DFT results

At the MACE-MPA-0 (machine-learned potential) level, NiCu3As2 [No. 115] shows a lowest zone-center optical phonon frequency (negative if imaginary) of 62.81 cm⁻¹.

Experiment gives SiO2 (P42/mnm) a volume of 7.75 Å³/atom (diffraction). According to DFT (PBEsol), stishovite (silica) has an atomic volume of 7.9 A^3/atom.

According to DFT (r2SCAN), ordered Sn0.25Si0.75O2 [No. 12] (C2/m order) has a mass per unit volume of 5.190 g/cc, an average nearest-neighbor distance ⟨d_NN⟩ of 1.800 angstrom, a unit-cell parameter a of 8.613 angstrom, a unit-cell edge length b of 5.654 angstrom, a c lattice constant of 9.583 angstrom and a β (conventional cell) of 114.8 degrees.

At the DFT (PBE) level, WTiO4 [No. 65] shows a DOS at the Fermi level of 0.647 states/eV per atom.

According to DFT (PBEsol), LiAgTa2O6 [R32] has a direction-averaged hole mass m_h (harmonic mean) of 1.859 m₀.

At the MS2 level, SnGeSe4 [I-4] (+1.5% biaxial strain in the (001) plane) shows a calculated bandgap energy of 1.94 eV.

As measured, TiN (Fm-3m) has a volume of 9.51 Å³/atom (diffraction). At the PET-MAD-S 1.6 (machine-learned potential) level, delta-titanium nitride shows an atomic volume of 9.5 A^3/atom.

At the DFT (PBEsol) level, D022 niobium trialuminide [No. 139] (remark: without LO-TO splitting) shows a maximum zone-center phonon frequency (no LO-TO splitting) of 361 cm⁻¹.

At the PBE+U level, MnTi2P2O10 [Fdd2] shows a unit-cell parameter a of 11.49 angstrom, a unit-cell edge length b of 16.38 angstrom and a c lattice constant of 7.286 angstrom.

According to vdW-DF2, InB7N8 [No. 44] (remark: doubtful: it includes the strain energy of another functional's geometry) has a formation energy per atom of -0.68 eV atom⁻¹.

According to HSE06@PBE, SrPbZr2O6 [No. 121] has a calculated bandgap energy of 4.62 eV.

In the lab, unstrained InP (F-43m) shows a Poisson's ratio of 0.292 (isotropic average of measured elastic constants). In the lab, unstrained InP (cubic, F-43m) shows a Debye temperature of 420 K (300 K). In the lab, unstrained InP (zincblende, F-43m) shows a longitudinal speed of sound of 5.13 km/s (300 K) and a transverse speed of sound of 3.1 km/s (300 K). According to DFT (PBE), InP [P63mc] (on the lattice of InAs) (remark: doubtful) has a c44 of 22.82 GPa, an isotropic Poisson ratio (VRH) of 0.185, an aggregate compressional wave velocity V_P of 4.088 km s⁻¹, a speed of sound (shear waves, polycrystal) of 2.542 km s⁻¹ and an elastic Debye temperature θ_D of 270.0 K.